According to PBE+U, Na2NiC2O6 (R-3) has a largest local spin magnetic moment μ_spin of 1.810 μ_B. At the PBE level, Pb2SnTiO6 (Pmm2) shows a m_h* (harmonic average over directions) of 0.623 m_0. According to PBE, defect chalcopyrite CdGa2Te4 (I-4) (ε_[001] = +0.75%, uniaxial) has a mean transverse normal strain of -0.286 %. According to SevenNet-l3i5 (machine-learned potential), Ta2N (P-3m1) (ε_[0001] = -2.4%, uniaxial) has a volume per atom of 13.5 Å3/atom. At the PBE level, SnGe2Si3N8 (Pm) shows a low-frequency dielectric constant of 10.4. At the PBE level, NaCuO (I4/mmm) (-3% uniaxial strain along [100]) shows a volume per atom of 15.5 Å3/atom. As measured, unstrained NaCuO (I4/mmm) has a volume of 15.27 Å³/atom (diffraction). According to PBE, DyLaCr10 (Immm) has a formation energy from the elements of 0.37 eV per atom. According to PET-OMat-S (machine-learned potential), TaIr2Ag (Fm-3m) (remark: without LO-TO splitting) has a highest phonon wavenumber at q = 0 (without LO–TO splitting) of 187 cm⁻¹. According to r2SCAN+rVV10, Al3PAs2 (I-4m2) (with the lattice vectors of Ga3PAs2) has a C33 of 127.0 GPa, a C44 of 61.74 GPa, a Poisson's ratio ν_H in the Hill approximation of 0.269, an isotropic aggregate V_P of 6.680 km/s, an isotropic aggregate V_S of 3.755 km/s and a Debye temperature from elastic wave velocities of 446.0 K. According to PBEsol+D3(BJ), 3C-SiC (F-43m) (remark: doubtful: it includes the strain energy of another functional's geometry) has an energy difference ΔE with respect to the R3m phase of 0.38 meV per atom. At the PBEsol level, Al4PAs2Sb (Pm) (ε_[001] = +1.6%, uniaxial) shows a lattice parameter a of 5.684 Å, a b lattice parameter of 4.063 Å, a c lattice constant of 8.271 Å, a calculated density of 3.568 g/cm3, an average distance from each atom to its closest neighbor of 2.455 Å and a shortest As–neighbor distance in the first coordination shell of 2.454 Å. At the PET-MAD-S 1.6 (machine-learned potential) level, a sheet of Ge2SSe (remark: doubtful: it relaxed to a cell whose proportions differ from the given one's by over 8%) shows a lowest optical phonon frequency at Γ (imaginary shown as negative) of 88.57 cm⁻¹. According to LDA (VWN), Sc2FeAl3 (R-3m) (on the lattice of Lu2FeAl3) has a density of states within about 0.2 eV of the Fermi energy of 1.009 states/eV per atom, a spin polarization P close to the Fermi level of -18.47 % and a largest local spin magnetic moment μ_spin of 1.910 μ_B. At the MACE-MPA-0 (machine-learned potential) level, Mn2SSe (P3m1) shows a C44 of 12.93 GPa. At the PBE+U level, Ba2ScCoO5 (Imma) shows a formation energy from the elements of -2.90 eV per atom. According to LDA, NbWMo2S8 (P-6m2) has a density of states within about 0.4 eV of the Fermi energy of 0.194 states/eV per atom. At the PBE level, Zr3TiO8 (Amm2) (-1.5% uniaxial strain along [100]) shows an energy relative to the unstrained structure of 1.176 meV per atom and a stress along the uniaxial loading direction (positive for tension) of -2.141 GPa. At the PBEsol level, ScInAl2O6 (P-3m1) (at 9 GPa) shows a calculated VBM–CBM gap of 3.17 eV. At the rev-vdW-DF2 level, Pd2TeSe3 (Pc) (under biaxial strain of -4.5% in the (001) plane) (remark: doubtful) shows an energy relative to the unstrained structure of 14.17 meV per atom and an average in-plane normal stress (+ tensile, − compressive) of -1.822 GPa. At the PBE level, TiSi (Cmmm) shows a lattice parameter a of 3.642 Å, a b lattice parameter of 4.223 Å, a c lattice constant of 3.802 Å, a calculated density of 4.313 g/cm3 and an average distance from each atom to its closest neighbor of 2.633 Å. Experimentally, TiSi (orthorhombic, Pnma) has a density of 4.24 g/cm³. At the LDA level, V2WMoS8 (P-6m2) (under biaxial strain of +1.5% in the (0001) plane, other dimensions fixed) shows a density of states within about 0.4 eV of the Fermi energy of 0.396 states/eV per atom and a largest local spin magnetic moment μ_spin of 0.001 μ_B. At the PBEsol level, zinc-blende VN (F-43m) (remark: not the ground state) shows a volume per atom of 10.6 Å3/atom. Experimentally, VN (Fm-3m) has a volume of 8.79 Å³/atom (diffraction). At the PBE level, Y2O3 (R-3c) shows a lowest optical phonon frequency at Γ (imaginary shown as negative) of 143.5 cm⁻¹, a relative permittivity ε_r (electronic contribution, averaged over directions) of 4.141, a directionally averaged long-wavelength refractive index of 2.035 and a double refraction (n_e − n_o) of -0.058. In the lab, Y2O3 (Ia-3) shows an electronic permittivity of 3.64. In the lab, Y2O3 (cubic C-type (bixbyite), Ia-3) shows a refractive index of 1.89 (at 1050 nm). According to PET-OMat-S (machine-learned potential), MgZnO2 (P4/mmm) (ε_[100] = -3%, uniaxial) has an energy relative to the unstrained structure of 7.155 meV per atom and a stress along the uniaxial loading direction (positive for tension) of -7.932 GPa.